DFT-HSE06 gives a neutral vacancy on the Al sublattice (VAl) (next to 4 P) in Al4NP3 (Amm2, no. 38) (32 atoms/cell) a calculated electronic gap between occupied and empty levels of 0.000 eV.
PET-OMat-S (machine-learned potential) predicts that LuAuIn (10-10) (P-62m, no. 189) (20.0 Å thick layer) has a surface energy γ of 1.11 J/m^2.
optB88-vdW gives Ba4PtAg2 (1 1 0) (C2/m, no. 12) (4.5 Å thick layer) a work function φ of 2.51 eV.
DFT (LDA) predicts that TiSe (1 1 0) (Pnma, no. 62) (9.0 Å thick layer) has a work function φ of 4.19 eV.
DFT (LDA) gives Ca3Ag2F8 (1 0 0) (P2/m, no. 10) (20.0 Å thick layer) an EA of 4.18 eV.
DFT-PBEsol predicts that N substituting for O (site 4 of 4) in MgMn4O8 (C2) (1 in 16) has a substitutional energy of 3.25 eV.
DFT-PBEsol gives Ir5Rh4 (I4/mmm) a bulk modulus B of 348 GPa.
DFT-r2SCAN predicts that Bi substituting for Se in Ag2InBSe4 (I-4) (1 in 16) has a unit cell dimension a of 5.949 Å, a lattice parameter c of 10.81 Å, an average distance from the impurity site to its closest neighbour of 2.373 Å and a relative change in mean atomic volume of 1.783 %.
DFT-HSE06 gives Fr2VOF5 (1 0 0) (I4mm, no. 107) (6.3 Å thick layer) a calculated minimum direct band gap of 5.038 eV.
DFT-HSE06 gives LaAuCuGa2 (Cmme) a density of states within about 0.4 eV of the Fermi energy of 0.441 states/eV per atom.
DFT-r2SCAN gives BaIrGe (P4/nmm) a unit cell dimension a of 4.201 Å, a lattice parameter c of 10.03 Å, a theoretical density of 7.544 g/cm³, a mean NN distance of 2.765 Å and a shortest interatomic contact of 2.468 Å.
DFT-r2SCAN predicts that Y8Cu3Au3Zn2 (I4/mmm, no. 139) has a density of states within about 0.4 eV of the Fermi energy of 0.610 states/eV per atom and a mixing enthalpy with respect to P4/mmm Y4Au3Zn and P4/mmm Y4Cu3Zn of -0.675 meV atom⁻¹.
DFT-HSE06 gives In substituting for Cd (InCd) (site 2 of 2) in ordered Cd0.6Hg0.4Se (Cm, no. 8) (1 of 9 replaced) a calculated width of the largest electronic gap close to EF of 0.595 eV and a calculated electronic gap between occupied and empty levels of 0.000 eV.
Measurements on Ba2Nb5O9 (P4/mmm) find a = 4.171, c = 12.226 Å (diffraction). DFT-r2SCAN predicts that Ba2Nb5O9 (P4/mmm) has a unit cell dimension a of 4.178 Å and a lattice parameter c of 12.25 Å.
DFT (LDA) predicts that MoAl4 (1 0 0) (I4/m, no. 87) (16.4 Å thick layer) has a density of states within about 0.2 eV of the Fermi energy of 0.576 states/eV per atom.
r²SCAN+D3(BJ) gives a two-dimensional (2D) nanosheet of Hf3TaSe4Te4 (Cm, no. 8) (1L) a cleaving energy of 0.36 J/m^2.
As measured, Mg2NF (I41/amd) has a = 4.186, c = 10.042 Å (diffraction). DFT-HSE06 gives L-Mg2NF a unit cell dimension a of 4.166 Å and a lattice parameter c of 10.07 Å.
r²SCAN+SOC gives Ge substituting for Si (GeSi) in CaLa2Si2 (P4/mbm, no. 127) (1 of 12 replaced) a substitutional energy of -0.35 eV.
r²SCAN+rVV10 gives MnRh2Ga (1 1 0) (Fm-3m, no. 225) (6.3 Å thick layer) a surface energy γ of 2.25 J/m^2.
LAK predicts that Sc substituting for Ca (ScCa) in 6R-CaSi2 (R-3m, no. 166) (1 of 8 replaced) (remark: doubtful: it includes the strain energy of another functional's geometry) has a substitutional energy of 0.43 eV.
HISS gives Sc3ZnAl3Ge2 (10-10) (P-62m, no. 189) (5.9 Å thick layer) (remark: doubtful) a work function φ of 3.22 eV.
DFT-r2SCAN predicts that AuCu4Mg2Zn2 (Imm2) has a theoretical density of 8.259 g/cm³, a mean NN distance of 2.596 Å, a unit cell dimension a of 3.773 Å, a b-axis length of 8.222 Å, a lattice parameter c of 8.173 Å and an avg. distance from Zn to its 12 NNs of 2.718 Å.
HSE03 predicts that the (10-10) surface of Fe7Co2 (P-3m1) (3.4 Å film) has a magnetic moment of 2.80 Bohr magnetons per atom.
HSE03+SOC gives a (110)-cut slab of Mg8La (~14 Å thick ({100} of the parent cubic lattice), outermost Mg replaced by Cd) a work function φ of 3.68 eV.
DFT-HSE06 predicts that a (100)-cut slab of ScZr2Co (ca. 9 Å thick, in the ordered crystal's own setting) (remark: doubtful: a missing or small moment may come from starting with too little spin, or none) has a density of states within about 0.2 eV of the Fermi energy of 0.836 states/eV per atom.
r²SCAN+SOC predicts that Se substituting for Sb (SeSb) (site 4 of 4) in InGa5Sb6 (R3, no. 146) (1 of 24 replaced) (remark: doubtful: it includes the strain energy of another functional's geometry) has a substitutional energy of 0.19 eV.
DFT (LDA) gives the (010) surface of KCNSe (P21/c) (11.2 Å film) a calculated minimum direct band gap of 3.413 eV.
BEEF-vdW gives a (11-20)-cut slab of HfN (roughly 8 Å in thickness, outermost Hf sites occupied by Mo) a density of states within about 0.2 eV of the Fermi energy of 0.498 states/eV per atom.
BEEF-vdW gives a neutral Ru antisite on the In site (RuIn) in Nb2Ru3In (P4/mmm, no. 123) (24 atoms/cell) a density of states within about 0.4 eV of the Fermi energy of 0.920 states/eV per atom.
DFT-r2SCAN predicts that a sheet of Co3NiO8 (R-3m) (1 layer) has an ionization potential of 8.24 eV.
DFT-HSE06 predicts that Ru substituting for Al (RuAl) in Sr2AlNbO6 (Fm-3m, no. 225) (1 of 4 replaced) (remark: doubtful: it includes the strain energy of another functional's geometry) has a substitutional energy of 5.79 eV.
GW (G₀W₀@r²SCAN) gives ordered Sn1.5Ge0.5SiN4 (R3m, no. 160) a calculated width of the largest electronic gap close to EF of 2.363 eV and a calculated electronic gap between occupied and empty levels of 2.363 eV.